Simulation summary

- YNiZnSi2 (space group I-4m2): DFT-PBEsol lowest zone-centre optic mode frequency (negative when imaginary) 118.5 cm-1
- HgMg$_3$S$_2$Se$_4$Zn$_2$ (space group P1): DFT (r2SCAN) mean separation ⟨d⟩ between mercury and its 4 closest neighbors 2.638 Å
- Hf2CrN (space group R-3m): optB86b-vdW+SOC magnetic moment per atom 0.61 μB per atom
- FO$_4$TaZr (space group P222$_1$): DFT (r2SCAN) average volume per atom 13.3 A^3/atom
- CaNi$_3$Si$_6$Sr$_2$ (space group C2/m): hybrid DFT (HSE06) average volume per atom 18.5 A^3/atom
- MgO$_8$S$_2$Sr (space group P$\bar{3}$m1): hybrid DFT (HSE06) theoretical smallest direct gap 7.697 eV
- VMoN (space group Imma): DFT-PBEsol electron-phonon coupling constant λ 0.419, mean free path l$_e$ of conduction electrons at 300 K 4.765 nm
- Mg$_3$O$_7$Zn$_4$ (space group R3m), (0001) plane strained biaxially by +1%: rigid-ion Morse (force field) average volume per atom 12.0 A^3/atom
- ScBi3Se6 (space group R3m): DFT (LDA) hole conductivity effective mass (directional harmonic mean) 0.600 m_0
- K2Be2PAs (space group P-6m2): N12 (remark: without LO-TO splitting) highest optical phonon frequency at Γ 605 cm-1
- MoNbPtTi (space group F$\bar{4}$3m): DFT-PBEsol elastic constant C$_{44}$ 87.86 GPa, Poisson's ratio (Hill) 0.338, aggregate compressional wave velocity V$_P$ 5.397 km s⁻¹, speed of sound (shear waves, polycrystal) 2.672 km s⁻¹, Debye temperature from elastic constants 356.5 K
- Se$_2$Zr (space group P6$_3$mc): optB88-vdW average volume per atom 26.2 A^3/atom
- Br$_3$Pb (space group C2/m), [100], [010] shear strain component = +3.38%: DFT (LDA) strain-induced change in total energy 1.508 meV/atom, shear stress 0.455 GPa
- Ag$_2$BaRh (space group R$\bar{3}$m): MACE-MPA-0 (machine-learned potential) elastic constant C$_{44}$ 7.83 GPa, Poisson's ratio (Hill) 0.363, aggregate compressional wave velocity V$_P$ 3.057 km s⁻¹, speed of sound (shear waves, polycrystal) 1.417 km s⁻¹, Debye temperature from elastic constants 160.4 K
- ordered NbGe$_{0.75}$Sn$_{0.25}$ (space group Pm): hybrid DFT (HSE06) average volume per atom 19.2 A^3/atom
- O$_8$Se$_2$SnTl$_2$ (space group R$\bar{3}$m): DFT-PBEsol polycrystalline shear modulus in the Voigt-Reuss-Hill approximation 10.52 GPa, VRH Young's modulus 28.69 GPa, elastic constant C$_{11}$ 54.29 GPa, elastic constant C$_{12}$ 36.97 GPa, elastic constant C$_{13}$ 22.52 GPa
- RhCu2 (space group Fd-3m): MS2 (remark: doubtful: it includes the strain energy of another functional's geometry) formation energy from the elements 0.14 eV/atom
- TaTiZn$_4$ (space group P4/mmm), cell parameters taken from TiVZn$_4$: HSEsol+SOC theoretical band gap 0.00 eV
- In$_2$OSc$_2$ (space group R$\bar{3}$m): DFT (LDA) (remark: doubtful: it includes the strain energy of another functional's geometry) formation energy from the elements -1.61 eV/atom
- I$_6$Pb$_2$Sn (space group C2/m): rVV10 effective mass of electrons 0.31 m_0
- AsCHfTi (space group P6$_3$mc): PET-MAD-S 1.6 (machine-learned potential) formation energy from the elements -1.13 eV/atom
- S$_2$SnTe$_2$Zr (space group P3m1), -0.75% [11$\bar{2}$0] uniaxial strain: HISS electronic DOS in a window of about ±0.2 eV centered on the Fermi energy 0.156 states/eV per atom
- BaCuO$_2$SeSr (space group I4/mmm), (001) plane strained biaxially by +1.5%: DFT (r2SCAN) lowest zone-centre optic mode frequency (negative when imaginary) 81.39 cm-1
- wurtzite BP, -3.6% [0001] uniaxial strain: QSGW theoretical smallest direct gap 3.748 eV; vs measured: BP (F-43m): smallest direct gap 4.25 eV (film, photo- and electroreflectance)
- ordered W$_{0.375}$Mo$_{0.625}$ (space group P4/mmm): r2SCAN-L average volume per atom 15.9 A^3/atom
- ZrTeSe4 (space group C2/m): HSE06+D3(BJ) theoretical band gap 0.80 eV
- FLaTe (space group P6$_3$/mmc): AM05 lowest zone-centre optic mode frequency (negative when imaginary) 71.76 cm-1
- GeSiSn (space group P$\bar{3}$m1): DFT (LDA) lowest zone-centre optic mode frequency (negative when imaginary) 40.20 cm-1
- Fe$_2$Ni$_3$Pd (space group P4/mmm): DFT (r2SCAN) electronic DOS in a window of about ±0.2 eV centered on the Fermi energy 0.820 states/eV per atom, spin polarisation in the vicinity of the Fermi level -61.56 %, polycrystalline shear modulus in the Voigt-Reuss-Hill approximation 73.26 GPa, VRH Young's modulus 195.3 GPa, elastic constant C$_{11}$ 317.2 GPa, elastic constant C$_{12}$ 98.73 GPa
- I$_3$PZn$_3$ (space group Pm), -3.6% [100] uniaxial strain: DFT (r2SCAN) low-frequency dielectric constant 9.0
- Ca$_2$N$_4$SnZr (space group P2/m), at a pressure of 4 GPa: DFT-PBEsol lowest zone-centre optic mode frequency (negative when imaginary) 104.6 cm-1
- Ca2Si (space group Fm-3m), +4.5% uniaxial strain along [001]: DFT (r2SCAN) theoretical smallest direct gap 0.623 eV; vs measured: unstrained Ca2Si (Pnma): band gap 0.9 eV (298 K)